* VSn3S5Se3 (space group Pm): rVV10 lattice parameter a 5.884 Å, cell parameter along the b axis 3.713 Å, c lattice constant 13.15 Å, volumetric mass density 4.649 g/cm^3, average distance from each atom to its closest neighbor 2.554 Å, β (conventional cell) 91.66 degrees
* tetragonal ordered Mg<sub>0.75</sub>Zn<sub>0.25</sub>Se (space group P4/mmm): AM05 electron effective mass 0.23 m0
* scheelite-type CaMoO4 (space group I41/a), -0.5% biaxial strain in the (110) plane: HSE06 softest optical mode frequency at q = 0 (negative if unstable) 115.3 cm⁻¹
* rhombohedral Sb<sub>2</sub>S<sub>2</sub>Te (space group R-3m): rev-vdW-DF2 formation energy from the elements -0.22 eV/atom
* tetragonal ScPd<sub>4</sub>AlGa<sub>2</sub> (space group P4/mmm): HSE06 atomic volume 15.2 A^3/atom
* Mg3V2O8 (space group Cmce), +1.5% biaxial strain in the (100) plane: r2SCAN+rVV10 atomic volume 11.1 A^3/atom
* cubic LiZrPtIn (space group F-43m), -1% biaxial strain in the (001) plane: PBEsol energy relative to the unstrained structure 1.914 meV/atom, mean in-plane normal stress in the tension-positive convention -1.772 GPa
* trigonal BaGe<sub>2</sub>Te<sub>3</sub> (space group P-3m1): HSE06 softest optical mode frequency at q = 0 (negative if unstable) -71.91 cm⁻¹
* tetragonal V<sub>3</sub>Mo<sub>2</sub> (space group I4/mmm): PBEsol elastic modulus C<sub>33</sub> 381.2 GPa, elastic modulus C<sub>44</sub> 32.83 GPa, directionally averaged bare plasma frequency 7.115 eV, free-carrier plasma energy in the ab plane 7.448 eV, Drude ħω_p (c-axis component) 6.398 eV, direction-averaged ρλ 5.663 10⁻¹⁶ Ω m²
* tetragonal cesium tetrachlorozincate (space group I4/mmm): r2SCAN+D3(BJ)-ATM (remark: doubtful) m<sub>h</sub>* (harmonic average over directions) 1.284 m0
* monoclinic La<sub>2</sub>YScO<sub>8</sub> (space group Cm): r2SCAN+D3(BJ) (remark: doubtful) electron effective mass 2.10 m0
* orthorhombic Y<sub>4</sub>AsBiSb<sub>2</sub> (space group Cmmm): mBEEF DOS near E<sub>F</sub> (about ±0.4 eV) 0.138 states/eV per atom, energy relative to the composition-weighted average of Y<sub>4</sub>AsSb<sub>3</sub> and Y<sub>4</sub>AsBi<sub>3</sub> in their Cmmm forms -6.131 meV/atom
* tetragonal bismuth oxytelluride (space group I4/mmm), +3% uniaxial strain along [001], other dimensions held: r²SCAN DOS near E<sub>F</sub> (about ±0.2 eV) 0.052 states/eV per atom, energy relative to the unstrained structure 5.901 meV/atom, uniaxial stress (+ tensile, − compressive) 2.995 GPa
* chalcopyrite silver aluminum telluride, -0.8% biaxial strain in the (110) plane: HISS+SOC calculated minimum vertical band gap 2.283 eV; vs experiment: unstrained AgAlTe2 (chalcopyrite, I-42d): band gap 2.35 eV
* orthorhombic palladium ditelluride (space group Pnnm): PBEsol DOS near E<sub>F</sub> (about ±0.2 eV) 0.530 states/eV per atom, directionally averaged bare plasma frequency 4.278 eV, direction-averaged ρλ 16.46 10⁻¹⁶ Ω m²; vs experiment: PdTe2 (P-3m1): plasma energy 4.5 eV (roughly, in the basal plane, at a low temperature, from the optical conductivity's spectral weight, on a single crystal)
* triclinic CaLaZnNbO<sub>6</sub> (space group P1): r²SCAN static relative permittivity 61.2
* triclinic ordered Mg<sub>0.2</sub>Zn<sub>0.4</sub>Cd<sub>0.4</sub>Te (space group P1): r²SCAN atomic volume 32.1 A^3/atom
* tetragonal ordered Mg<sub>0.25</sub>Hg<sub>0.75</sub>Se (space group I-42m): r²SCAN volumetric mass density 6.817 g/cm^3, average distance from each atom to its closest neighbor 2.615 Å, lattice parameter a 6.122 Å, c lattice constant 12.24 Å, average Mg-site bond length (4 nearest neighbors) 2.579 Å
* monoclinic ordered In<sub>0.75</sub>Al<sub>0.25</sub>Sb<sub>0.5</sub>As<sub>0.5</sub> (space group C2), at 0.5 GPa: HSE06 calculated E<sub>g</sub> 0.82 eV
* cubic Mn<sub>2</sub>CoGe (space group F-43m), -3% biaxial strain in the (001) plane: r²SCAN (remark: doubtful: two programs disagree under PBEsol) softest optical mode frequency at q = 0 (negative if unstable) 157.1 cm⁻¹
* 3R-MoS2 (space group R3m), -1.5% uniaxial strain along [11-20]: BEEF-vdW atomic volume 19.3 A^3/atom; vs experiment: unstrained MoS2 (R3m): volume 17.73 Å³/atom (diffraction)
* tetragonal Ba<sub>2</sub>Zn<sub>2</sub>PSbF<sub>2</sub> (space group P4mm): r²SCAN formation energy from the elements -2.04 eV/atom
* monoclinic Ba<sub>2</sub>RuCdO<sub>6</sub> (space group C2/m): r²SCAN (remark: doubtful: two programs disagree under PBEsol) average distance d<sub>avg</sub> from Ba to the 5 nearest atoms 2.842 Å
* tetragonal CoNi<sub>2</sub> (space group I4/mmm), +1% biaxial strain in the (001) plane: r2SCAN+SOC DOS near E<sub>F</sub> (about ±0.2 eV) 0.852 states/eV per atom, largest local magnetic moment (spin contribution) 1.944 μB, largest single-atom μ<sub>orb</sub> (magnitude) 0.085 μB
* 4H-SiC (space group P63mc), +2.4% uniaxial strain along [11-20]: HSE06+BSE index of refraction at 589 nm (excitons included) 2.716; vs experiment: unstrained SiC (4H, P63mc): refractive index 2.712
* orthorhombic CoRh (space group Amm2), on the lattice of FeCo: AM05 DOS near E<sub>F</sub> (about ±0.2 eV) 1.540 states/eV per atom, spin polarization P close to the Fermi level 18.94 %, largest local magnetic moment (spin contribution) 0.610 μB
* trigonal Li2ThBr6 (space group P-31m): BEEF-vdW formation energy from the elements -1.87 eV/atom
* hexagonal ZrNiAs (space group P6<sub>3</sub>/mmc): HSE12s calculated E<sub>g</sub> 0.00 eV
* InAl2Ga3N6 (space group P1): MN15-L calculated E<sub>g</sub> 2.58 eV
* Nb<sub>2</sub>CuC MAX phase: r2SCAN+SOC DOS near E<sub>F</sub> (about ±0.2 eV) 0.642 states/eV per atom
* tetragonal ordered Ti<sub>0.5</sub>Zr<sub>0.5</sub>WSi (space group I4mm): r²SCAN (remark: without LO-TO splitting) ω<sub>max</sub>(Γ) 394 cm⁻¹
* CuAl2-type Ta2Ni (space group I4/mcm), +3% biaxial strain in the (001) plane, other dimensions held: HSE06 softest optical mode frequency at q = 0 (negative if unstable) 50.11 cm⁻¹